First-principles data

When ZrNb3C4 (Pm-3m) is calculated with PBEsol, the crystallographic density Dx is 7.619 g/cc, the average nearest-neighbor distance is 2.250 Å, the lattice constant a is 4.500 Å, the mean bond length at the Zr site for 6-fold coordination is 2.250 Å and the mean bond length at the Nb site for 6-fold coordination is 2.250 Å.
We ran PBEsol on defect chalcopyrite HgAl2Se4 (I-4) and found that its crystallographic density Dx is 5.339 g/cc, its average nearest-neighbor distance is 2.444 Å, its lattice constant a is 5.737 Å, its c-axis length is 10.78 Å and its average nearest-neighbor distance at the 4-coordinate Hg site is 2.658 Å. As measured, HgAl2Se4 (I-4) has a = 5.7, c = 10.7 Å. As measured, HgAl2Se4 (spinel, Fd-3m) has a density of 6.06 g/cm³ (metastable high-pressure phase, X-ray density).
When lonsdaleite Si is calculated with r²SCAN, the crystallographic density Dx is 2.318 g/cc, the average nearest-neighbor distance is 2.351 Å, the lattice constant a is 3.829 Å, the c-axis length is 6.336 Å and the average nearest-neighbor distance at the 4-coordinate Si site is 2.355 Å. In experiments on it, a = 3.8, c = 6.28 Å (δ-Si, α-La type, decompressed from β-Si). In experiments on Si (phase not stated), the density is 2.33 g/cm³ (77 K).
When AgHF2 (R-3m) is calculated with PBEsol, the crystallographic density Dx is 4.412 g/cc, the average nearest-neighbor distance is 1.470 Å, the lattice constant a is 3.692 Å and the average nearest-neighbor distance at the 6-coordinate Ag site is 2.444 Å.
When Li2PdGa (F-43m) is calculated with PBEsol, the crystallographic density Dx is 5.821 g/cc, the average nearest-neighbor distance is 2.601 Å, the lattice constant a is 6.008 Å and the average nearest-neighbor distance at the 8-coordinate Ga site is 2.601 Å.
We ran PBEsol on δ-TiCu (P4/mmm) and found that its crystallographic density Dx is 6.763 g/cc, its average nearest-neighbor distance is 2.683 Å, its lattice constant a is 2.688 Å, its c-axis length is 3.787 Å and its average nearest-neighbor distance at the 12-coordinate Cu site is 2.684 Å. Measurements on it find a = 3.14, c = 2.856 Å (diffraction). Measurements on TiCu (amorphous) find a density of 6.25 g/cm³.
When β-SnTe is calculated with PBEsol, the crystallographic density Dx is 6.586 g/cc, the average nearest-neighbor distance is 3.143 Å, the lattice constant a is 6.286 Å and the average nearest-neighbor distance at the 6-coordinate Sn site is 3.143 Å. As measured, SnTe (Fm-3m) has a density of 6.45 g/cm³ (298 K) and a = 6.33 Å.
We ran r²SCAN on cubic K3Bi (Fm-3m) and found that its crystallographic density Dx is 3.406 g/cc, its average nearest-neighbor distance is 3.724 Å, its lattice constant a is 8.601 Å and its average nearest-neighbor distance at the 8-coordinate K site is 3.724 Å. When it is measured, a = 8.805 Å (powder X-ray diffraction). When K3Bi (hexagonal, P63/mmc) is measured, the density is 2.98 g/cm³ (calculated (X-ray) density).
When AgBiS2 (R-3m) is calculated with PBEsol, the crystallographic density Dx is 7.450 g/cc, the average nearest-neighbor distance is 2.744 Å, the lattice constant a is 3.989 Å, the c-axis length is 18.48 Å and the average nearest-neighbor distance at the 6-coordinate Ag site is 2.717 Å. When it is measured, a = 4.07, c = 19.06 Å (β, matildite). When AgBiS2 (matildite, P-3m1) is measured, the density is 6.9 g/cm³ (measured density).
When LiGa2 (Fm-3m) is calculated with PBEsol, the crystallographic density Dx is 4.824 g/cc, the average nearest-neighbor distance is 2.539 Å, the lattice constant a is 5.863 Å and the average nearest-neighbor distance at the 8-coordinate Li site is 2.539 Å.
When LiBr (F-43m) is calculated with r²SCAN, the crystallographic density Dx is 2.910 g/cc, the average nearest-neighbor distance is 2.525 Å, the lattice constant a is 5.831 Å and the average nearest-neighbor distance at the 4-coordinate Li site is 2.525 Å. In the lab, LiBr (cubic, Fm-3m) shows a density of 3.46 g/cm³ (298 K).
When K2MoO4 (Fd-3m) is calculated with PBEsol, the crystallographic density Dx is 3.262 g/cc, the average nearest-neighbor distance is 2.042 Å, the lattice constant a is 9.899 Å and the average nearest-neighbor distance at the 6-coordinate K site is 2.702 Å. As measured, K2MoO4 (monoclinic, C2/m) has a density of 3.105 g/cm³ (X-ray powder diffraction).
We ran PBEsol on Ti3CN2 (I4/mmm) and found that its crystallographic density Dx is 5.359 g/cc, its average nearest-neighbor distance is 2.105 Å, its lattice constant a is 2.988 Å, its c-axis length is 12.74 Å and its average nearest-neighbor distance at the 6-coordinate Ti site is 2.117 Å.
When rock-salt TiC (biaxial ε∥ = +1.6%, (110) plane) is calculated with PBEsol, the crystallographic density Dx is 4.913 g/cc, the average nearest-neighbor distance is 2.154 Å, the shortest Ti–neighbor distance in the first coordination shell is 2.154 Å, the longest Ti bond length in the first coordination shell is 2.181 Å and the strain perpendicular to the (110) plane is -0.885 %. As measured, unstrained TiC (Fm-3m) has a density of 4.9 g/cm³ (whisker).
When Zr2CN (P4/mmm) (1 + 1 superlattice) is calculated with PBEsol, the crystallographic density Dx is 7.061 g/cc, the average nearest-neighbor distance is 2.304 Å, the lattice constant a is 3.261 Å, the c-axis length is 4.609 Å, the mean bond length at the C site for 6-fold coordination is 2.306 Å and the mean bond length at the N site for 6-fold coordination is 2.306 Å.
When K4TeSe (P4/mmm) is calculated with PBEsol, the crystallographic density Dx is 2.482 g/cc, the average nearest-neighbor distance is 3.368 Å, the mean bond length at the Te site for 8-fold coordination is 3.459 Å and the mean bond length at the Se site for 8-fold coordination is 3.350 Å.